Crystal	Symmetry	Method	Result	lab value
CsSrPSe<sub>4</sub>	P2<sub>1</sub>/m, monoclinic	r2SCAN+rVV10	formation energy -1.2 eV/atom	-
LaNiAlN (lanthanum nickel aluminum nitride)	P4/nmm, tetragonal	r2SCAN	colour CIELAB (L*) 63; colour CIELAB (a*) 0.00; colour CIELAB (b*) -2; colour CIELAB (C*) 2	-
Zn6As5	R-3c	r2SCAN	permittivity at 633 nm (ε1) 18; permittivity at 633 nm (ε2) 3.6	-
TlLaCu<sub>2</sub>F<sub>8</sub> (thallium lanthanum copper fluoride)	I422, tetragonal	HSE06	calculated band gap 4.0 eV	-
γ-InSe	R3m	GW (G0W0 from r2SCAN)	calculated least direct gap 1.44 eV; quasiparticle weight at valence top 0.77; quasiparticle weight at conduction bottom 0.80; calculated band gap with spin-orbit coupling 1.42 eV; calculated least direct gap with spin-orbit coupling 1.42 eV	smallest direct gap 1.35 eV (rhombohedral), band gap 1.32 eV (rhombohedral, indirect)
Ca<sub>3</sub>Pt<sub>2</sub>Sb<sub>3</sub> (calcium platinum antimonide)	Cmcm, orthorhombic	r2SCAN	mean Bader basin volume (Ca) 14.4 Å³; mean Bader basin volume (Pt) 29.0 Å³; mean Bader basin volume (Sb) 31.0 Å³	-
Y6C2TeS3	C2/m	r2SCAN	mean Bader basin volume (Y) 15.1 Å³; mean Bader basin volume (C) 22.2 Å³; mean Bader basin volume (Te) 34.4 Å³; mean Bader basin volume (S) 28.3 Å³	-
YScNiRu intermetallic	F-43m, cubic	r2SCAN	reflectance (450 nm) 41 %; reflectance (550 nm) 42 %; reflectance (633 nm) 50 %; reflectance (650 nm) 53 %	-
Mg<sub>2</sub>Pd<sub>2</sub>Au intermetallic	C2/m, monoclinic	r2SCAN	calculated band gap with spin-orbit coupling 0.00 eV	-
SrCuScS<sub>3</sub> (strontium copper scandium sulfide)	Cmcm, orthorhombic	HSE06	calculated least direct gap 2.12 eV; calculated band gap with spin-orbit coupling 1.88 eV	band gap 2.24 eV (powder, diffuse reflectance)
C2H4CdIN5	P21/c	r2SCAN+rVV10	electron mass within layers 0.88 m_e; electron density of states mass 0.87 m_e; effective density of conduction states at 300 K 2e+19 per cm³; distance to the next conduction band 0.51 eV; hole mass 5.2 m_e; hole mass within layers 6.7 m_e	-
HfTiGe	P-62m	r2SCAN	quadrupole coupling size (Ti) 10.7 MHz; highest NQR line (Ti) 2.17 MHz	-
K<sub>3</sub>NaFe<sub>2</sub>O<sub>8</sub> (potassium sodium iron oxide)	P-3m1, trigonal	r2SCAN+U shifted to the HSE06 gap	refractive index at long wavelengths 1.92; electronic permittivity 3.68; refractive index at 589 nm 2.01; birefringence at long wavelengths 0.067; birefringence at 589 nm 0.075; Abbe number 13	-
DyCuAl	P-62m	r2SCAN	formation energy -0.5 eV/atom	-
ScTiSbO<sub>6</sub>	P-31c, trigonal	r2SCAN	electron density of states mass 3.8 m_e; effective density of conduction states at 300 K 1.9e+20 per cm³; distance to the next conduction band 0.07 eV; hole mass 3.5 m_e; hole density of states mass 11 m_e; effective density of valence states at 300 K 9.3e+20 per cm³	-
AgZn2	Cmcm	r2SCAN	plasma frequency 8.40 eV; rms Fermi velocity 13.3 ×10⁵ m/s; resistivity times mean free path 9.46 ×10⁻¹⁶ Ω m²; lowest plasma frequency 7.59 eV; highest plasma frequency 8.81 eV; resistivity times mean free path along best axis 8.82 ×10⁻¹⁶ Ω m²	-